Calculations on orthorhombic V₂CrBC₂ [Cmcm, no. 63] with PBEsol, quasi-harmonic to first order yield an αL (directional mean, 300 K, PBEsol) of 5.8 ppm/°C, an average αL (PBEsol, 300–1000 K) of 7.5 ppm/°C and an average Grüneisen parameter at room temperature (PBEsol) of 1.63.

With r²SCAN+rVV10, we obtain for monoclinic Ba₂GeSe₄ [P2₁/m, no. 11] a magnetic moment of 0.00 μ_B/atom.

With DFT (PBE), we obtain for monoclinic AuIrF₈ [C2, no. 5] an atomic volume of 18.1 Å³/atom.

Calculations on trigonal CaAlGeH [P3m1, no. 156] (gap: HSE06, wavelength: 589, thickness: 500) with r²SCAN+rVV10 with independent particles and HSE06's gap yield an electronic contribution to the relative permittivity at the independent-particle level of 11.75.

With r²SCAN+rVV10, we obtain for Ga2VSe4 [P-3m1] a crystal density of 5.14 g cm⁻³, an energy relative to competing phases of -11 meV atom⁻¹ and a cohesion energy of 3.93 eV per atom.

With HSE06 hybrid DFT, we obtain for cubic Ba₂MgCoO₆ [Fm-3m, no. 225] a theoretical energy band gap of 0.08 eV.

With r2SCAN meta-GGA, we obtain for K5Au4Se8Cl [P4/m] a modulus of rigidity of 9 GPa and a Young modulus of 25 GPa.

Calculations on orthorhombic Li₃In₂GaSn₃ [Imm2, no. 44] with r2SCAN meta-GGA yield an E_f of -0.28 eV per atom.

Calculations on Li6CuAsS2 [P63/mmc] with r2SCAN meta-GGA yield a theoretical energy band gap of 0.56 eV.

With vdW-DF-cx, we obtain for rhombohedral TlLuSe₂ [R-3m, no. 166] an atomic volume of 27.1 Å³/atom.

Calculations on rhombohedral BiFeO3 [R3c] with HSE06+D3 yield a largest atom-resolved magnetic moment of 3.92 μ_B, a magnetic polarization J of 0.00 T and an E(lowest non-FM order) − E(FM) of -205 meV per magnetic atom. Measurements on it find an ordered moment of 3.9 μB (for Fe, give or take 0.2, including the spin that spreads onto neighbouring oxygen, at 5 K, by inelastic neutron scattering, on a single crystal). Measurements on BiFeO3 (R3c) find a saturation magnetisation of 0.0013 T (298 K, approximate, epitaxial film of an antiferromagnet).

With a study of an altermagnet's splitting in HSE06 (with r²SCAN's k-mesh correction), we obtain for La2Cu2O5 [P2/c] a mean AM spin splitting at the HSE06 level of 0.113 eV.

Calculations on cubic TlUO₃ [Pm-3m, no. 221] with r2SCAN meta-GGA yield a crystal density of 10.04 g cm⁻³, an energy relative to competing phases of -59 meV atom⁻¹ and a cohesion energy of 5.98 eV per atom.

With r2SCAN meta-GGA, we obtain for elpasolite Rb₂NaScF₆ a crystal density of 3.72 g cm⁻³, an energy relative to competing phases of -43 meV atom⁻¹ and a cohesion energy of 4.78 eV per atom.

With r²SCAN+U, we obtain for TbMnO4 [I41/amd] an atomic volume of 13.2 Å³/atom.

With r2SCAN meta-GGA, we obtain for WNiIr2 [P4/mmm] a magnetic moment of 0.09 μ_B/atom.